Simulation summary

crystal; space group; case; experimental value; method; mean atomic volume [Å^3/atom]
ordered MoSe1.5Te0.5; P3m1; P3m1 chemical order, 6% hetero-pairs; -; PET-OMat-S+D3(BJ) (machine-learned potential); 20.8
SnO; Pmn21; -; SnO (P4/nmm): volume 17.48 Å³/atom (diffraction); optB88-vdW; 20.8
Sr2ZrHfO6; C2/m; -; -; GGA-PBE; 14.1
HfTa2NbN4; P2/m; -; -; GGA-PBEsol; 10.7